Computed values

Calculations on NaCl-type InSb (+0.5% uniaxial deformation along [111]) with PET-MAD-S 1.6 (machine-learned potential) (remark: without LO-TO splitting) yield a highest Γ-point phonon frequency of 98 cm^-1. In the lab, unstrained InSb (F-43m) shows a highest zone-centre phonon of 184.8 cm⁻¹.
Calculations on a sheet of NbS2 with r2SCAN meta-GGA yield a work function of 6.23 eV.
With DFT-LDA, we obtain for trigonal VReS₃Se (P3m1, trigonal) (at the lattice parameters of MoReS₃Se) a theoretical energy band gap of 0.00 eV.
With PBE+U, we obtain for Li5CrGe2O8 (C2) a net spin moment of 0.19 μB/atom.
With EAM (force field), we obtain for rhombohedral AgAl (R$\bar{3}$m) (+2.4% uniaxial deformation along [0001]) (remark: doubtful: it relaxed to a cell whose proportions differ from the given one's by over 8%) a strain energy of 2.636 meV/atom and a uniaxial stress σ (positive in tension) of 1.976 GPa.
With GGA-PBEsol, we obtain for hexagonal GaN ([11$\bar{2}$0] axis strained by +1.5%, remaining dimensions unchanged) a theoretical min. direct gap of 1.759 eV. As measured, unstrained GaN (2H, P63mc) has a band gap of 3.39 eV (direct).
Calculations on rhombohedral CdPbSSe (R3m) (biaxially strained by +2% in the (10$\bar{1}$0) plane, cell otherwise fixed) with r2SCAN meta-GGA yield a theoretical min. direct gap of 1.306 eV.
Calculations on tetragonal NiCuAl$_2$ (P4/mmm) with GGA-PBE yield a mean atomic volume of 12.7 Å³/atom.
Calculations on tetragonal AuTlSe$_2$ (I$\bar{4}$m2) (biaxially strained by +1% in the (001) plane, cell otherwise fixed) with optB88-vdW yield a density of electronic states g(E) within roughly 0.2 eV on either side of the Fermi level of 0.838 states/eV per atom, a mean Fermi velocity ⟨v$_F$⟩ of 3.587 10⁵ m/s, a strain energy of 1.154 meV/atom and a mean in-plane stress (negative in compression) of 0.685 GPa.
With MACE-MPA-0 (machine-learned potential), we obtain for HfTa2Nb2N5 (I4mm) (+0.8% biaxial strain in the (001) plane) a mean atomic volume of 11.2 Å³/atom.
Calculations on hexagonal ordered Ba$_{0.5}$Sr$_{0.5}$Pt$_5$ (P6/mmm) with GGA-PBE yield a cell length a of 5.540 Å, a lattice constant c of 8.764 Å, a theoretical density of 15.51 g cm⁻³ and a nearest-neighbor distance averaged over all atoms of 2.790 Å.
With GGA-PBEsol, we obtain for zinc blende CuCl (F$\bar{4}$3m) ((110) in-plane biaxial strain of -1.5%) a theoretical min. direct gap of 0.985 eV. When unstrained CuCl (F-43m) is measured, the band gap is 3.4 eV (direct).
Calculations on cubic HgTe (F$\bar{4}$3m) (+0.8% uniaxial deformation along [001]) with Stillinger-Weber (force field) (remark: without LO-TO splitting) yield a highest Γ-point phonon frequency of 171 cm^-1. Experimentally, HgTe (zinc blende, F-43m) has a highest zone-centre phonon of 116 cm⁻¹ (film, 1.5 K, resonant Raman scattering).
With r2SCAN meta-GGA, we obtain for monoclinic Ba$_2$Bi$_2$O$_5$ (P2$_1$/c) (biaxially strained by +2.4% in the (001) plane, cell otherwise fixed) a theoretical energy band gap of 2.35 eV.
With GGA-PBE, we obtain for tetragonal MnFeNi$_2$ (P4mm) a cell length a of 2.466 Å, a lattice constant c of 7.234 Å, a theoretical density of 8.611 g cm⁻³ and a nearest-neighbor distance averaged over all atoms of 2.466 Å.
With rev-vdW-DF2, we obtain for tetragonal CdO (P4/nmm) (remark: without LO-TO splitting) a highest Γ-point phonon frequency of 445 cm^-1. Measurements on CdO (rocksalt, Fm-3m) find a highest zone-centre phonon of 262 cm⁻¹ (infrared measurements).
Calculations on trigonal ordered Sn$_{1.5}$Ge$_{0.5}$C (P3m1) with DFT-LDA (remark: doubtful: it includes the strain energy of another functional's geometry) yield a formation energy from the elements of 0.77 eV/atom.
With PET-MAD-S 1.6 (machine-learned potential), we obtain for cubic SrBF$_4$I (F$\bar{4}$3m) (remark: without LO-TO splitting) a highest Γ-point phonon frequency of 1007 cm^-1.
With GGA-PBE, we obtain for orthorhombic ordered Hf$_{0.25}$Ti$_{0.75}$O$_2$ (Immm) ((001) in-plane biaxial strain of +1.2%) a mean atomic volume of 11.4 Å³/atom.
Calculations on trigonal ordered Sc$_{0.5}$Ga$_{0.5}$N (P3m1) ((11$\bar{2}$0) in-plane biaxial strain of -2%) with PET-OMAD-S (machine-learned potential) yield a mean atomic volume of 12.5 Å³/atom.
With MACE-MPA-0 (machine-learned potential), we obtain for monoclinic Ba$_2$PbRuO$_6$ (C2/m) a lowest ω$_{opt}$(Γ) (< 0 if imaginary) of 64.14 cm^-1.
With SevenNet-l3i5 (machine-learned potential), we obtain for cubic ordered Sn$_{0.75}$Si$_{0.25}$C (P$\bar{4}$3m) ((001) in-plane biaxial strain of -0.8%) a mean atomic volume of 14.6 Å³/atom.
Calculations on HfZrF8 (P2) with optB88-vdW (remark: doubtful) yield a direction-averaged hole mass m$_h$ (harmonic mean) of 2.984 m_e.
Calculations on monoclinic YSc$_4$InN$_6$ (C2/m) with MACE-MPA-0+D3(BJ) (machine-learned potential) yield a formation energy from the elements of -1.69 eV/atom.
Calculations on trigonal PdCuAl$_2$ (P$\bar{3}$m1) (cell parameters taken from AuCuAl$_2$) with EAM (force field) (remark: without LO-TO splitting) yield a highest Γ-point phonon frequency of 242 cm^-1.
With PET-MAD-S 1.6 (machine-learned potential), we obtain for tetragonal ordered Cd$_{0.5}$Zn$_{0.5}$Te (P$\bar{4}$m2) a lowest ω$_{opt}$(Γ) (< 0 if imaginary) of 48.52 cm^-1.
Calculations on lithiophilite (LiMnPO$_4$) (biaxially strained by +2.4% in the (001) plane, cell otherwise fixed) with GGA-PBE (remark: doubtful) yield a m$_e$* of 2.49 m_e.
With mBJ, we obtain for rhombohedral ordered Cs$_{0.5}$K$_{0.5}$F (R$\bar{3}$m) a m$_e$* of 0.84 m_e.
With rVV10, we obtain for WMo3O12 (Pm) (+2.4% biaxial strain in the (001) plane) a cell length a of 4.000 Å, a length of lattice vector b of 3.820 Å, a lattice constant c of 13.68 Å, a theoretical density of 5.273 g cm⁻³, a nearest-neighbor distance averaged over all atoms of 1.790 Å and a min. W–1NN distance of 1.713 Å.
With TPSS, we obtain for NaCl-type NaI ((111) in-plane biaxial strain of +0.5%) a direction-averaged hole mass m$_h$ (harmonic mean) of 0.823 m_e, a strain energy of 0.039 meV/atom and a mean in-plane stress (negative in compression) of 0.135 GPa.
Calculations on rhombohedral ordered CdSe$_{0.5}$Te$_{0.5}$ (R3m) with DFT-LDA yield a mean atomic volume of 30.5 Å³/atom.
With GGA-PBE, we obtain for orthorhombic In$_3$SbAs$_2$ (Imm2) a formation energy from the elements of -0.20 eV/atom.